DFT results

formula	space group	case	measured	theory	average volume per atom [Å³/atom]
BaPbBr	R-3m, rhombohedral	-	-	SevenNet-l3i5 (machine-learned potential)	39.7
IrAl2	Fm-3m	-	-	PET-OMAD-S (machine-learned potential)	16.7
PdPtZn2O4	R-3m, rhombohedral	(2,2) superlattice	-	r²SCAN	11.5
TaNi3Al2	P4/mmm	-	-	GGA-PBEsol	12.4
CdAlPd2	Fm-3m, cubic	-	-	r²SCAN	15.6
AlB2-type tantalum diboride	-	-	volume = 8.93 Å³/atom (diffraction)	r²SCAN	9.1
ZnSnAsP	P-4	2 + 2 superlattice	-	GGA-PBEsol	23.6
La2Rh2B2CN	P4mm	1 + 1 superlattice	-	vdW-DF-cx	14.2
Gd2NiZn3	Pmm2, orthorhombic	-	-	PET-OMat-S (machine-learned potential)	20.0
MgTiIrZn	F-43m	-	-	r²SCAN	15.1
Sc4SbAsS2	R-3m	2 + 2 superlattice	-	r²SCAN	20.2
rhombohedral barium titanate	R3m, rhombohedral	-	volume = 12.84 Å³/atom (diffraction)	GGA-PBEsol	12.7